DFT results

| Formula | Symmetry | System | Theory | Remark | Result | measured |
|---|---|---|---|---|---|---|
| tetragonal FeLiO6Pb2 | I4/m, no. 87 | - | r2SCAN+rVV10 | doubtful: it includes the strain energy of another functional's geometry | heat of formation -1.3 eV/atom | - |
| hcp Ni | P63/mmc, no. 194 | +3% uniaxial deformation along [0001] | MEAM (force field) | - | average volume per atom 11 Å³ per atom | unstrained Ni (Fm-3m): volume = 10.94 Å³/atom (diffraction) |
| trigonal Co8IrPt | P3m1, no. 156 | - | SevenNet-0 (machine-learned potential) | - | elastic constant C44 53.40 GPa; νH 0.359; polycrystalline longitudinal elastic wave velocity vl 5.162 km s⁻¹; transverse elastic wave velocity in the polycrystal 2.419 km s⁻¹; ΘD (elastic) 354.4 K | - |
| orthorhombic Be2HgSeTe2 | C222, no. 21 | - | DFT-r2SCAN | - | heat of formation -0.2 eV/atom | - |